First-principles data

[PET-MAD-S 1.6 (machine-learned potential)] GeSi7 in Pm, +1.2% uniaxial strain along [001]: cell volume per atom = 21 Å^3/atom
[GFN1-xTB (tight binding)] ordered Si0.5Ge0.5 in P63mc, No. 186, biaxial ε_∥ = -4.5%, (0001) plane: min. optical phonon freq. at Γ (imag. as negative) = 40.74 cm^-1
[PBE] Zn6VTi in P4/mmm, No. 123, uniaxial [110] strain of +1%: calculated E_gap = 0.0 eV
[rigid-ion Morse (force field)] MgCo7O8 in P3m1, +0.75% uniaxial strain along [0001] (remark: not the ground state): strain energy per atom = 0.149 meV atom⁻¹, σ_uniaxial (tensile > 0) = 0.539 GPa
[PET-OMat-S (machine-learned potential)] WTiCS in P-6m2, No. 187: min. optical phonon freq. at Γ (imag. as negative) = 61.88 cm^-1
[PBEsol] Pd3Pt3Fe2 in P4mm, No. 99: cell volume per atom = 14 Å^3/atom
[SevenNet-0 (machine-learned potential)] Cd3Ta in Pm-3m, No. 221: formation energy from the elements = 0.3 eV atom⁻¹
[PBEsol] SnNi2Ru in Fm-3m, No. 225: cell volume per atom = 13 Å^3/atom
[TPSS] Ag in Fm-3m, No. 225, at 2 gigapascals: calculated E_gap = 0.0 eV; vs expt.: Ag (Fm-3m) at ambient pressure: band gap 0 eV (a metal, no gap)
[r²SCAN] Pb3Hg3Sb2WO14 in P321, No. 150 (remark: doubtful): electron effective mass m* = 1.00 m0
[revTPSS] Ni3Co2Si10 in I4/mmm, No. 139: calculated E_gap = 0.0 eV
[PBE] ScLaCaO4 in I4mm, No. 107: calculated direct gap E_g,dir = 2.442 eV
[PBE+SOC] AuScGe in P63mc, No. 186 (remark: doubtful): density of states N(E) averaged over approximately E_F ± 0.2 eV = 0.189 states/eV per atom
[PBE] antiperovskite GaFe3C: formation energy from the elements = 0.0 eV atom⁻¹
[PBEsol] ordered CuCl0.6Br0.4 in Immm, No. 71 (remark: doubtful: the gap is so narrow that the bands may be inverted): reciprocal of the direction-averaged inverse hole effective mass = 0.672 m0
[r²SCAN] 2H-TaS2: density of states N(E) averaged over approximately E_F ± 0.2 eV = 0.728 states/eV per atom
[vdW-DF-cx] AlGaB2N4 in Amm2, No. 38, uniaxial [100] strain of +1%: calculated E_gap = 3.2 eV
[LDA] zinc-blende ZnS, uniaxial [111] strain of -2% (remark: doubtful): σ_uniaxial (tensile > 0) = -2.679 GPa
[PBEsol] Ag2Ba3 in R-3, No. 148, uniaxial [11-20] strain of +2%: cell volume per atom = 39 Å^3/atom
[PBE] Fe2Tm2Mg in P4/mbm, No. 127: cell volume per atom = 20 Å^3/atom
[PBEsol] ordered In0.5Ga1.5O3 in Cm, No. 8, biaxial ε_∥ = -1.6%, (100) plane: unit-cell edge length a = 11.38 Å, cell parameter along the b axis = 3.125 Å, c-axis lattice parameter = 6.643 Å, crystal density = 6.177 g/cc, average nearest-neighbor distance = 1.891 Å, shortest Ga–neighbor distance in the first coordination shell = 1.793 Å
[PBEsol] FeSeO4 in Cmcm (remark: not the ground state): unit-cell edge length a = 6.407 Å, cell parameter along the b axis = 6.960 Å, c-axis lattice parameter = 5.839 Å, crystal density = 5.072 g/cc, average nearest-neighbor distance = 1.784 Å
[PET-OMat-S (machine-learned potential)] Zr2CSn MAX phase, biaxial ε_∥ = -1.5%, (0001) plane: strain energy per atom = 6.684 meV atom⁻¹, direction-averaged in-plane stress σ_ip (positive for tension) = -4.014 GPa
[PBEsol] ordered Ta0.125Nb0.875C in P2/m, No. 10, biaxial ε_∥ = +1%, (001) plane: cell volume per atom = 11 Å^3/atom